Calculated properties

* BaMg2As2 [P-3m1], on the lattice of BaMg2Sb2: mBJ calculated electronic band gap 1.7 eV
* 2H-SiC [P63mc], +2.4% uniaxial strain along [0001]: GGA-PBEsol calculated electronic band gap 2.0 eV; vs expt.: unstrained SiC (P63mc): band gap = 3.33 eV (optical)
* dinickel silicide (Ni2Si) [I4/mmm, no. 139]: revPBE density of states within about 0.2 eV of the Fermi energy 0.404 states/eV per atom, average band velocity magnitude at EF 6.514 10⁵ m/s
* antiperovskite Na3OCl: HSE06@PBE calculated electronic band gap 3.7 eV
* L12 Pt3Sn [Pm-3m, no. 221], at 6 GPa: PET-OMAD-S (machine-learned potential) V/N 16 Å³/atom; vs expt.: Pt3Sn (Pm-3m) at ambient pressure: volume = 16.00 Å³/atom (diffraction)
* Ga2PAs [R-3m, no. 166], on the lattice of Al2PAs: GGA-PBEsol phonon-induced electrical resistivity parallel to the basal plane at 300 K 19.60 μΩ-cm, phonon contribution to the c-axis resistivity at 300 K 19.09 μΩ-cm, total EPC strength λ 1.036, electronic MFP λe (T = 300 K) 4.499 nm
* rocksalt titanium carbide [Fm-3m, no. 225], +2.4% biaxial strain in the (001) plane: GGA-PBEsol V/N 10 Å³/atom; vs expt.: unstrained TiC (Fm-3m): volume = 10.13 Å³/atom (diffraction)
* rocksalt sodium fluoride: GGA-PBEsol Poisson's ratio νH in the Hill approximation 0.235, vL (polycrystal) 5.749 km/s, transverse sound velocity vt of the polycrystalline aggregate 3.384 km/s, elastic Debye temperature θD 482.5 K; vs expt.: Poisson's ratio = 0.24 (cubic, 293 K, polycrystal average from single-crystal data), longitudinal speed of sound = 5.66 km/s (cubic, single crystal, 298 K), transverse speed of sound = 3.323 km/s (NaCl structure, polycrystal, derived from elastic constants and density, VRH average), Debye temperature = 492 K (NaCl structure, 298 K, from elastic constants)
* LiTiO2 [P-3m1, no. 164]: LDA+U density of states within about 0.2 eV of the Fermi energy 0.335 states/eV per atom, average band velocity magnitude at EF 4.508 10⁵ m/s
* CaTl3 [Pm-3m, no. 221], on the lattice of LaTl3: LDA calculated electronic band gap 0.0 eV; vs expt.: unstrained CaTl3 (Pm-3m): band gap = 0 eV (a metal, no gap)
* α-germanium telluride: GGA-PBEsol reciprocal of the direction-averaged inverse hole effective mass 0.127 m_0, G_VRH 33.22 GPa, Hill-averaged Young's modulus 79.63 GPa, second-order elastic constant C11 106.0 GPa, second-order elastic constant C12 19.17 GPa; vs expt.: hole mass = 0.3 m_e (2e+20 carriers per cm³, density-of-states), shear modulus = 23.4 GPa (ultrasonic pulse-echo time of flight), Young's modulus = 50.9 GPa (resonant ultrasound spectroscopy at room temperature)
* zinc-blende InP [F-43m], +3% uniaxial strain along [001]: HSE calculated electronic band gap 1.4 eV; vs expt.: unstrained InP (sphalerite, F-43m): band gap = 1.35 eV (at Γ)
* stishovite (SiO2) [P42/mnm], at 8 GPa: TASK calculated Eg^dir 8.231 eV; vs expt.: SiO2 (P42/mnm) at ambient pressure: optical gap = 8.75 eV (single crystal, 290 K, optical absorption threshold)
* TiNbC [P3m1, no. 156]: PET-OMat-S (machine-learned potential) (remark: doubtful: the cell is unstable against strain in DFT) bulk elastic modulus 166 GPa
* B2 WMo [Pm-3m]: EAM (force field) bulk elastic modulus 295 GPa
* antifluorite Li2Se [Fm-3m], at 4 GPa: vdW-DF-cx V/N 17 Å³/atom; vs expt.: Li2Se (Fm-3m) at ambient pressure: volume = 18.05 Å³/atom (diffraction)